We ran r²SCAN+U on CrTiO3 (P-1) and found that its largest atomic magnetic moment is 2.46 Bohr magnetons, its saturation magnetization is 0.00 T and its energy of the lowest non-ferromagnetic order relative to the ferromagnetic state is -6 meV per magnetic atom.
When intermetallic CoBe₂ (Cmmm, No. 65) is calculated with r2SCAN meta-GGA, the largest atomic magnetic moment is 0.61 Bohr magnetons, the saturation magnetization is 0.00 T, the absolute spin polarisation at the Fermi level is 0.00 % and the energy of the lowest non-ferromagnetic order relative to the ferromagnetic state is -7 meV per magnetic atom.
When the manganese oxide MnO₂ (Pa3̄, No. 205) is calculated with r2SCAN meta-GGA, the largest atomic magnetic moment is 2.47 Bohr magnetons, the saturation magnetization is 0.00 T and the energy of the lowest non-ferromagnetic order relative to the ferromagnetic state is -74 meV per magnetic atom. Measurements on MnO2 (P42/mnm) find an ordered moment of 2.34 μB (for Mn).
When intermetallic MnAl (I4₁/amd, No. 141) is calculated with r2SCAN meta-GGA, the largest atomic magnetic moment is 3.17 Bohr magnetons, the saturation magnetization is 1.26 T, the absolute spin polarisation at the Fermi level is 36 % and the energy of the lowest non-ferromagnetic order relative to the ferromagnetic state is 42 meV per magnetic atom. Experiment gives MnAl (L1_0, P4/mmm) a saturation magnetisation of 0.704 T (298 K). Experiment gives MnAl (τ, P4/mmm) an ordered moment of 1.94 μB (for Mn).